At the PBE+rVV10L level, the tungsten niobium carbide W2NbC3 (P-3m1, trigonal) (remark: doubtful: it includes the strain energy of another functional's geometry) shows a formation energy of -0.1 eV/atom.
At the GGA-PBEsol level, tetragonal BaTiO3 (P4mm) (-1.5% biaxial strain in the (100) plane) shows a cell length c of 3.976 Å, a mass density of 6.243 g/cc, an average nearest-neighbor distance of 2.091 Å, a shortest O–neighbor distance in the first coordination shell of 1.872 Å, a longest O bond length in the first coordination shell of 2.002 Å and a lattice strain Δd/d0 of the (100) planes of 1.031 %. As measured, unstrained BaTiO3 (perovskite, P4mm) has a density of 6 g/cm³ (approximate). As measured, unstrained BaTiO3 (tetragonal perovskite, P4mm) has a = 3.99, c = 4.04 Å.
According to GGA-PBEsol, zinc-blende Si0.5Ge0.5 (F-43m, cubic) (remark: without LO-TO splitting) has an ω_max(Γ) of 404 cm⁻¹. Measurements on Si0.5Ge0.5 (diamond-type random alloy, Fd-3m) find a highest zone-centre phonon of 490 cm⁻¹ (film, 300 K, Raman scattering).
According to GGA-PBEsol, ordered Mg0.375Zn0.625O (Pm, monoclinic) (ordered, space group Pm, 54% unlike pairs) has a mass density of 4.620 g/cc, an average nearest-neighbor distance of 1.969 Å, a cell parameter a of 7.634 Å, a lattice parameter b of 3.264 Å, a cell length c of 7.637 Å and a lattice angle β of the conventional cell of 94.58 °.
At the GGA-PBE level, MnTe (P63/mmc) (remark: not the ground state) shows a density of states N(E) averaged over approximately EF ± 0.2 eV of 0.638 states/eV per atom, an average Fermi velocity of 4.442 10⁵ m/s, a spin polarisation in the vicinity of the Fermi level of -3.50 % and a maximum site-projected spin moment of 3.928 Bohr magnetons. When MnTe (NiAs type, P63/mmc) is measured, the ordered moment is 5 μB (for Mn).
At the PET-OMat-S (machine-learned potential) level, 4H-germanium shows a cell volume per atom of 24 A^3/atom. In experiments on Ge (Fd-3m), the volume is 22.63 Å³/atom (diffraction).
According to GGA-PBE, the yttrium silver oxide YAgO2 (P6_3/mmc, hexagonal) (remark: without LO-TO splitting) has an ω_max(Γ) of 621 cm⁻¹.
At the HSE06@PBE level, Sr2HfSnO6 (P4/m) shows a computed minimum direct energy gap of 5.364 eV.
At the PBE0@PBE level, GeSnO3 (Pm-3m, cubic) shows a computed minimum direct energy gap of 4.386 eV.
According to SevenNet-l3i5 (machine-learned potential), ordered SnS0.5Se0.5 (P4/mmm, tetragonal) has a Hill-averaged shear modulus GH of 22.06 GPa, an isotropic Young's modulus in the Voigt–Reuss–Hill (VRH) scheme of 58.25 GPa, a c11 of 82.84 GPa, a c12 of 58.17 GPa, a c13 of 21.94 GPa and a c33 of 117.2 GPa.
According to r²SCAN, ordered Ta0.75Nb0.25C (Pm-3m, cubic) has a cell volume per atom of 11 A^3/atom.
According to PBE+D3(BJ), ReSeTe (P-3m1) has a formation energy of 0.1 eV/atom.
According to DFT-LDA, the La-Y compound LaY (P-6m2, hexagonal) ((0001) in-plane biaxial strain of +1.2%) has a density of states N(E) averaged over approximately EF ± 0.2 eV of 1.750 states/eV per atom, an average Fermi velocity of 2.889 10⁵ m/s, an energy difference ΔE with respect to the unstrained lattice of 2.002 meV atom⁻¹ and a mean in-plane normal stress in the tension-positive convention of 0.804 GPa.
According to GGA-PBE, Ga6NP5 (C222, orthorhombic) ((001) in-plane biaxial strain of +2.4%) has a longest P bond length in the first coordination shell of 2.422 Å and a lattice strain Δd/d0 of the (001) planes of -2.081 %.
According to GGA-PBEsol, the strontium hafnium copper germanide SrHfCu8Ge2 (Cmmm, orthorhombic) ((010) in-plane biaxial strain of -2.4%) has a cell parameter a of 4.820 Å, a lattice parameter b of 8.838 Å, a cell length c of 7.998 Å, a mass density of 8.964 g/cc, an average nearest-neighbor distance of 2.501 Å and a shortest Sr–neighbor distance in the first coordination shell of 2.842 Å.
At the GGA-PBEsol level, the lithium iron nickel oxide Li4Fe3NiO8 (R-3m, rhombohedral) ((0001) in-plane biaxial strain of -2.4%) (remark: doubtful) shows a maximum site-projected spin moment of 1.123 Bohr magnetons and an energy difference ΔE with respect to the unstrained lattice of 10.37 meV atom⁻¹.
According to GFN1-xTB (tight binding), a sheet of cuprous chloride has a computed minimum direct energy gap of 3.002 eV.
At the rev-vdW-DF2 level, ferrous selenide (P4/nmm, tetragonal) (+3% strain applied along the [110] axis) (remark: doubtful) shows a density of states N(E) averaged over approximately EF ± 0.2 eV of 0.724 states/eV per atom, an average Fermi velocity of 2.455 10⁵ m/s, an energy difference ΔE with respect to the unstrained lattice of 6.890 meV atom⁻¹ and a longitudinal stress in uniaxial tension (+) or compression (−) of 3.998 GPa.
At the r2SCAN+D3(BJ) level, α-zirconium nitride bromide ((001) in-plane biaxial strain of -0.8%) shows a cell parameter a of 3.581 Å, a lattice parameter b of 4.072 Å, a cell length c of 8.759 Å, a mass density of 4.813 g/cc, an average nearest-neighbor distance of 2.337 Å and a shortest Zr–neighbor distance in the first coordination shell of 2.129 Å. When ZrNBr (Pmmn) is measured, a = 4.116, b = 3.581, c = 8.701 Å (on the paper's own axes).
According to Stillinger-Weber (force field), ordered Cd0.25Zn0.75S0.75Se0.25 (P3m1, trigonal) has a bulk modulus B of 79 GPa.
According to GGA-PBE, 2H-CuAlO2 (P63/mmc) (at 8 GPa) has an average ε∞ of 5.792. Measurements on CuAlO2 (R-3m) at ambient pressure find an electronic permittivity of 5.1 (single crystal, in the basal plane, fit to refractive-index dispersion from interference fringes).
According to SevenNet-l3i5+D3(BJ) (machine-learned potential), ordered Hf1.5Ti1.5N2O3 (Cm, monoclinic) ((001) in-plane biaxial strain of +1.2%) has an energy difference ΔE with respect to the unstrained lattice of 4.093 meV atom⁻¹ and a mean in-plane normal stress in the tension-positive convention of 4.240 GPa.
According to GGA-PBEsol, L10 NiPt (P4/mmm) (spins ferromagnetic) has a cell parameter a of 2.683 Å, a cell length c of 3.565 Å, a mass density of 16.42 g/cc and an average nearest-neighbor distance of 2.603 Å.
At the CHGNet 0.3.0 (machine-learned potential) level, Sn5S2Se3 (R-3m) (-2% uniaxial strain along [100]) shows an energy difference ΔE with respect to the unstrained lattice of 0.151 meV atom⁻¹ and a longitudinal stress in uniaxial tension (+) or compression (−) of -0.082 GPa.
According to r²SCAN, Pb5Si3C2 (Cm, monoclinic) has a density of states N(E) averaged over approximately EF ± 0.2 eV of 0.351 states/eV per atom.
At the GGA-PBEsol level, ordered Ba0.5Sr0.5ZrO3 (Pmm2, orthorhombic) shows a Debye temperature from elastic wave velocities of 518.5 K.
According to GGA-PBE, Mo2N (R-3m) (+3.38% shear strain between [0001] and [1-100]) has a density of states N(E) averaged over approximately EF ± 0.2 eV of 0.563 states/eV per atom and an average Fermi velocity of 4.112 10⁵ m/s.
At the DFT-LDA level, the cobalt nickel silicide CoNi2Si6 (Immm, orthorhombic) ((001) in-plane biaxial strain of -1.5%) shows a cell volume per atom of 12 A^3/atom.
At the GGA-PBE level, ordered Si0.5Sn0.5 (P6_3mc, hexagonal) shows a mass density of 4.369 g/cc, an average nearest-neighbor distance of 2.623 Å, a cell parameter a of 4.277 Å, a cell length c of 7.045 Å and a shortest Sn–X distance (X any atom) of 2.623 Å.
At the DFT-LDA level, Ga4N3As (P3m1, trigonal) (-3% strain applied along the [1-100] axis) shows a computed VBM–CBM gap of 0.0 eV.
At the GGA-PBE level, the bismuth aluminum oxide BiAlO3 (R32, rhombohedral) shows a harmonic mean of the directional hole effective masses of 0.952 m0.
At the PET-OMat-S (machine-learned potential) level, NiGeSTe (R3m) (remark: without LO-TO splitting) shows an ω_max(Γ) of 204 cm⁻¹.